First-principles data

| formula | symmetry | case | theory | remark | volume per atom [A^3/atom] | observed |
|---|---|---|---|---|---|---|
| enargite (AsCu3S4) | - | - | r2SCAN meta-GGA | - | 18.1 | volume = 18.46 Å³/atom (diffraction) |
| Si2Se | Cmcm | - | r²SCAN+rVV10 | - | 22.8 | - |
| CCaMn | P4/nmm | - | r²SCAN+rVV10 | - | 16.2 | - |
| (CuxP1−x)2O (x = 0.95) | Pn-3m | chemically disordered alloy | r2SCAN meta-GGA | The cell didn't keep the structure that is given, since its atoms moved up to 1.1 Å from their sites, so its values are those of a distorted form | 12.8 | - |
| BrCdIO2Pb2 | Cm | - | r²SCAN+rVV10 | - | 24.2 | - |
| BaHgSe2 | Pmc21 | - | r²SCAN+rVV10 | - | 31.0 | volume = 30.76 Å³/atom (153 K, diffraction) |
| nickel disulfide | R-3m | - | r²SCAN+rVV10 | - | 18.6 | NiS2 (Pa-3): volume = 15.32 Å³/atom (295 K, diffraction) |
| As4Ga4HgSe | R3m | - | r²SCAN+rVV10 | - | 23.6 | - |
| Fe3N2 | Pbcm | - | r2SCAN meta-GGA | - | 10.6 | - |
| Ta2V0.917Ni0.083O6 | P42/mnm | chemically disordered alloy | r²SCAN+U | - | 11.6 | - |
| Cl2PtS2 | C2/m | - | r²SCAN+rVV10 | - | 20.7 | - |
| CuNiSr2 | R3m | - | r²SCAN+rVV10 | - | 29.4 | - |